Simulation summary

At the DFT-r2SCAN level, Sn5HgSe6 (C2/m) shows a volume per atom of 27 A^3/atom. According to MGGAC, Sr2Ag2AsPO8 (Amm2) has a calculated smallest direct gap of 3.084 eV. At the LC-ωPBE level, zinc-blende CdTe (F-43m) shows a calculated smallest direct gap of 6.030 eV. Experimentally, it has a band gap of 1.49 eV (zincblende, 298 K, direct). According to DFT-PBEsol, HfMgB4 (P6/mmm) (2:2 superlattice) has a ρ of 7.029 g/cc, a ⟨d_NN⟩ of 2.023 Å, a unit-cell parameter a of 3.099 Å, a cell length c of 13.98 Å, a Mg–neighbour distance averaged over the 12 closest atoms of 2.518 Å and a Hf–neighbour distance averaged over the 12 closest atoms of 2.484 Å. According to DFT-PBEsol, SiGe (P21) (-1% strain applied along the [100] axis) has a lowest Γ-point phonon frequency excluding acoustic modes (imaginary reported as negative) of 62.27 cm-1, a direction-averaged optical dielectric constant of 28.81 and an orientationally averaged refractive index in the long-wavelength limit of 5.367. According to rev-vdW-DF2, Sn2CdS2Se (P3m1) has a calculated smallest direct gap of 0.167 eV. According to DFT-r2SCAN, VNbMoP3 (R3) (remark: without LO-TO splitting) has a highest-frequency Γ mode without LO–TO splitting of 413 cm-1. According to DFT-PBEsol, Cs2SiCl4Br2 (I4/mmm) (remark: doubtful) has a directionally averaged hole effective mass (harmonic mean) of 1.476 m_0. At the PET-OMat-S (machine-learned potential) level, GaB3N2As2 (Imm2) (remark: doubtful: it includes the strain energy of another functional's geometry) shows a formation enthalpy of 0.2 eV per atom. At the DFT-r2SCAN level, Ca3AlN3 (P4/mmm) shows a ρ of 2.770 g/cc, a ⟨d_NN⟩ of 2.092 Å, a unit-cell parameter a of 3.547 Å, a cell length c of 9.019 Å and an average Al-site bond length (2 nearest neighbors) of 1.747 Å. In experiments on Ca3AlN3 (monoclinic, P21/c), the density is 2.993 g/cm³ (single crystal, calculated from X-ray cell). According to DFT-PBEsol, WMoSn (I4/mmm) (remark: without LO-TO splitting) has a highest-frequency Γ mode without LO–TO splitting of 250 cm-1. According to DFT-r2SCAN, Pd3Si (Pm-3m) has a volume per atom of 14 A^3/atom. At the DFT-HSE06 level, h-BN (strained +3% in shear between [0001] and [1-100]) shows a calculated smallest direct gap of 5.918 eV. When BN (hexagonal layered, P63/mmc) is measured, the smallest direct gap is 6.36 eV (film, 300 K, photocurrent excitation spectroscopy). According to BLYP, Hf3TiP4 (P3m1) (at 2.5 GPa) has a volume per atom of 18 A^3/atom. At the DFT-PBEsol level, Al3PAsSb (P3m1) shows a directionally averaged hole effective mass (harmonic mean) of 0.245 m_0, a G_VRH of 36.39 GPa, a Young's modulus E in the Hill approximation of 92.59 GPa, a single-crystal elastic constant C11 of 122.3 GPa and a single-crystal elastic constant C12 of 42.44 GPa. At the rVV10 level, Ti2Pt2S3Se5 (Pm) (+2.25% strain applied along the [001] axis) shows a near-Fermi-level density of states (DOS, window half-width ≈ 0.4 eV) of 0.294 states/eV per atom, an E_strain of 0.837 meV atom⁻¹ and a stress along the uniaxial loading direction (positive for tension) of 0.587 GPa.